CsCl-type SbIn; DFT-r2SCAN; theoretical E_g 0.00 eV; vs lab value: SbIn (F-43m): band gap = 0.16 eV
ordered AlTe0.25Se0.25S0.5 (space group P3m1, trigonal), +0.5% (0001) biaxial strain; GW (G0W0@PBE); theoretical lowest direct bandgap 2.332 eV
lead oxide PbO, ultrathin sheet; DFT-PBE; theoretical E_g 2.47 eV
InI3, sheet; rSCAN; harmonic average of the effective mass of holes over crystal directions 0.661 m_0
low cristobalite (SiO2); DFT-PBEsol; ρ 2.275 g/cm³; mean nearest-neighbour (NN) spacing 1.630 Å; length of lattice vector a 5.015 Å; shortest Si–X distance (X any atom) 1.630 Å; vs lab value: density = 2.26 g/cm³ (cristobalite, X-ray density, phase in fly ash sintered at 1200 C, X-ray diffraction), a = 4.982, c = 6.963 Å (338 K, diffraction)
CaGa2SnO6 (space group R-3), at 3 GPa; DFT-r2SCAN; theoretical E_g 4.02 eV
lead mercury sulfide PbHgS2 (space group P-6m2, hexagonal); PET-OMat-S (machine-learned potential) (remark: doubtful: it includes the strain energy of another functional's geometry); E_form -0.14 eV atom⁻¹
Mg3HgTe4 (space group R3m); DFT-PBE; ρ 4.642 g/cm³; mean nearest-neighbour (NN) spacing 2.827 Å; length of lattice vector a 4.637 Å; unit-cell parameter c 45.18 Å; average distance from the Mg site to its 4 nearest neighbors 2.824 Å
Ca2HfSnO6 (space group C2/m); DFT (LDA) (remark: doubtful); harmonic average of the effective mass of holes over crystal directions 1.645 m_0
indium gallium aluminum antimonide InGaAlSb3 (space group Imm2, orthorhombic), -1% (100) biaxial strain; PET-OMat-S (machine-learned potential) (remark: without LO-TO splitting); highest optical phonon frequency at Γ 310 cm⁻¹
lithium copper fluoride LiCuF2 (space group P4/mmm, tetragonal); DFT-PBEsol (remark: doubtful: it relaxed to a cell whose proportions differ from the given one's by over 8%; without LO-TO splitting); highest optical phonon frequency at Γ 318 cm⁻¹
ordered Ta1.5Nb0.5O5 (space group Amm2, orthorhombic); DFT-r2SCAN; theoretical lowest direct bandgap 3.218 eV
Mo4Se4TeS3 (space group Cm), +3% uniaxial strain along [100], other dimensions held; PET-OMAD-S+D3(BJ) (machine-learned potential); strain energy per atom 4.025 meV atom⁻¹; σ (uniaxial, tension positive) 2.119 GPa
Se (space group Pm-3m, cubic); r2SCAN+D3(BJ); mean atomic volume 21.9 Å³/atom; vs lab value: Se (P21/c): volume = 28.47 Å³/atom (173 K, diffraction)
O3-NiO2, +1.2% (0001) biaxial strain; DFT (LDA); harmonic average of the effective mass of holes over crystal directions 3.696 m_0; strain energy per atom 3.821 meV atom⁻¹; average in-plane normal stress (+ tensile, − compressive) 4.984 GPa
hafnium tin sulfide HfSnS4, ultrathin sheet; RPBE (remark: doubtful: it includes the strain energy of another functional's geometry); E_form -0.87 eV atom⁻¹